First-principles data

With DFT-LDA, we obtain for a (100)-oriented film of Pd-Au-Bi compound Pd$_{2}$Au$_{2}$Bi (about 14 Å thick (on the ordered crystal's own axes), with Pt for the outermost Au) (remark: doubtful: the cells may differ in a second way, such as a distortion that only some of them made, so their differences needn't come from the stated change) an electronic DOS in a window of about ±0.2 eV centered on the Fermi energy of 0.586 states/eV per atom. With PBEsol+SOC, we obtain for a (10$\bar{1}$0)-oriented film of La-Pd-Al compound La$_{2}$Pd$_{6}$Al (about 10 Å thick (on the ordered crystal's own axes)) a calculated bandgap energy of 0.00 eV. Calculations on the (001) surface of WSi [P4/nmm] (11.2 Å film) with hybrid DFT (HSE06) yield a calculated bandgap energy of 0.00 eV. Calculations on $\mathrm{Ge_{As}}$ (9-fold site) in hexagonal yttrium ruthenium arsenide (YRu$_{6}$As$_{4}$) [P$\bar{6}$m2, #187] (1 in 12) with vdW-DF3-opt1 yield an electronic DOS in a window of about ±0.4 eV centered on the Fermi energy of 0.617 states/eV per atom. With optB88-vdW, we obtain for Zn substituting for Ge (6-fold site) in Ca3Mg4Ge4 [C2/m] (1 in 12) an electronic DOS in a window of about ±0.4 eV centered on the Fermi energy of 0.243 states/eV per atom. Calculations on the (010) face of monoclinic rubidium calcium zinc selenide (Rb$_{2}$CaZn$_{2}$Se$_{4}$) [C2/m, #12] (4.1 Å film) with hybrid DFT (HSE06) yield a VBM depth below vacuum of 5.02 eV. With DFT-LDA, we obtain for monoclinic aluminum gallium tin telluride (AlGa$_{3}$Sn$_{4}$Te$_{4}$) [Pm, #6] an electronic DOS in a window of about ±0.4 eV centered on the Fermi energy of 0.166 states/eV per atom. Calculations on $\mathrm{Ti_{As}}^{0}$ in cubic titanium arsenide (Ti$_{4}$As$_{3}$) [I$\bar{4}$3d, #220] (28-atom cell) with DFT (PBEsol) yield an electronic DOS in a window of about ±0.4 eV centered on the Fermi energy of 0.805 states/eV per atom. Calculations on Al3In3SeSTe4 [Cm, #8] with OFR2 (remark: doubtful) yield an electron effective mass of 0.32 m_e. With HISS, we obtain for the (100) face of orthorhombic calcium magnesium selenide (Ca$_{2}$MgSe$_{3}$) [Immm, #71] (6.1 Å film) a VBM depth below vacuum of 4.82 eV. With r2SCAN+D3(BJ), we obtain for triclinic PtTeSe$_{4}$ [P$\bar{1}$, #2] (remark: doubtful: the gap is so narrow that the bands may be crossed or inverted) a calculated smallest valence-to-conduction band gap at the same k-point of 0.403 eV. With DFT (r2SCAN), we obtain for the (100) surface of Hf2Ti3Ge4 [P21/c] (12.9 Å film) a specific surface energy of 1.74 J m-2. With rev-vdW-DF2, we obtain for a 2D sheet of NbWS$_{3}$Se (remark: doubtful) an E$_{vac}$ − E$_{F}$ of 5.97 eV. With hybrid DFT (HSE06), we obtain for orthorhombic Cs$_{2}$As$_{2}$P [Fmmm, #69] a mean separation ⟨d⟩ between phosphorus and its 2 closest neighbors of 2.266 Å. Calculations on rhombohedral indium(II) telluride [R$\bar{3}$m, #166] with HSEsol yield a calculated smallest valence-to-conduction band gap at the same k-point of 0.871 eV and a hole effective mass m$_{h}$* harmonically averaged over directions of 0.194 m_e. Experimentally, InTe (I4/mcm) has a band gap of 0.22 eV (polycrystal, optical absorption). Experimentally, InTe (tetragonal, I4/mcm) has a hole mass of 0.26 m_e. Calculations on $\mathrm{Si_{In}}$ (site 1 of 3) in tetragonal In-Sn compound In$_{5}$Sn$_{3}$ [P4/mmm, #123] (1 in 20) with DFT-LDA yield an electronic DOS in a window of about ±0.4 eV centered on the Fermi energy of 0.476 states/eV per atom. With DFT (r2SCAN), we obtain for the (001) surface of Pd6Au3In2Sb [Immm] (19.3 Å film) a specific surface energy of 1.21 J m-2. With HSE06@PBE, we obtain for a sheet of InGaSe2 [P3m1] (3 layers) (remark: doubtful) an E$_{vac}$ − E$_{CBM}$ of 4.17 eV. Calculations on tetragonal potassium cadmium tin sulfide (K$_{2}$CdSnS$_{4}$) [I$\bar{4}$, #82] with DFT-LDA yield a hole effective mass m$_{h}$* harmonically averaged over directions of 0.812 m_e. Calculations on trigonal manganese cobalt germanide (MnCoGe) [P31m, #157] with DFT-LDA yield an electronic DOS in a window of about ±0.4 eV centered on the Fermi energy of 0.620 states/eV per atom, a spin polarization near the Fermi level of -37.56 % and a largest atomic spin magnetic moment of 3.415 Bohr magnetons. Experimentally, MnCoGe (hexagonal Ni2In-type, P63/mmc) has an ordered moment of 2.4 μB (for Mn, NMR). Calculations on ZrPt5 [P2/m] with DFT (r2SCAN) yield a volume per atom of 16.0 Å³ per atom. Calculations on Pb replacing Na (Pb(Na)) (site 1 of 3) in F6 Na2 U1 [P-3] (substituted fraction x = 1/8) with Hartree-Fock yield a total spin moment per cell of 9 Bohr magnetons and a largest atomic spin magnetic moment of 1.768 Bohr magnetons. Calculations on the hexagonal Ru-Co compound Ru$_{3}$Co (10$\bar{1}$0) surface [P6$_{3}$/mmc, #194] (9.1 Å film) with DFT (PBEsol) yield an electronic DOS in a window of about ±0.2 eV centered on the Fermi energy of 1.460 states/eV per atom, a spin polarization near the Fermi level of 0.07 % and a largest atomic spin magnetic moment of 0.927 Bohr magnetons. With DFT (r2SCAN), we obtain for $\mathrm{Au_{Cu}}$ (next to 6 Ag, 2 Cu and 4 Sn) in monoclinic Ag-Cu-Sn compound Ag$_{2}$CuSn [Pm, #6] (25% Au) (remark: doubtful) an electronic DOS in a window of about ±0.4 eV centered on the Fermi energy of 0.245 states/eV per atom.